Simulation summary

According to MS2, HfZr3O8 (C2/c) has a theoretical smallest direct gap of 4.550 eV.
At the r²SCAN level, Hf3TiAl2C2 (P-3m1) shows a volume of 15.9 Å³/atom.
According to PET-OMat-S (machine-learned potential), TiTaCoAl3 (Amm2) (+1.5% equibiaxial strain in (010)) has a volume of 15.2 Å³/atom.
According to PW91, Heusler Ni2MnGe (Fm-3m) has a density of states within about 0.2 eV of the Fermi level of 0.680 states/eV per atom, a mean Fermi velocity of 4.053 10⁵ m/s, a spin polarisation near the Fermi level of -24.10 % and a largest spin moment on one atom of 3.324 μB.
According to r²SCAN, strontium cerium oxide (SrCeO3) (P3m1) has a lowest optical phonon at the zone centre (negative if imaginary) of 113.4 cm⁻¹.
At the GGA-PBE level, rutile molybdenum(IV) oxide (-1% uniaxial deformation along [110]) shows a lattice constant a of 4.643 Å, a lattice constant c of 3.210 Å, a density of 6.141 g/cm³, a mean distance to the nearest neighbour of 2.005 Å, a shortest distance from Mo to its first shell of neighbours of 1.996 Å and a longest distance from Mo to its first shell of neighbours of 2.056 Å. Experimentally, unstrained MoO2 (P42/mnm) has a = 4.847, c = 2.814 Å (diffraction). Experimentally, unstrained MoO2 (monoclinic (distorted rutile), P21/c) has a density of 6.5 g/cm³.
According to rSCAN, CaCdHg6S8 (P-42m) has an electron effective mass of 0.08 m_e.
At the GGA-PBEsol level, Li2CdPd (Fm-3m) (at the lattice parameters of Li2CdPb) shows a mean distance to the nearest neighbour of 2.917 Å and a mean distance from the Pd site to its 8 nearest neighbours of 2.917 Å.
According to PW91, MgZn2O3 (P63mc) (under 3 GPa pressure) has a hole mass (harmonic mean over directions) of 0.709 m_e.
At the MACE-MPA-0 (machine-learned potential) level, GePbC (P3m1) shows a lowest optical phonon at the zone centre (negative if imaginary) of 23.15 cm⁻¹.
According to PBE+D3(BJ), CdZnSSe (P3m1) has a theoretical band gap of 0.85 eV. When Cd0.5Zn0.5S0.5Se0.5 (wurtzite, P63mc) is measured, the band gap is 2.45 eV (film, 300 K, optical transmission).
At the GGA-PBEsol level, Sb2VFeO6 (R3) (remark: not the ground state) shows a theoretical band gap of 0.00 eV.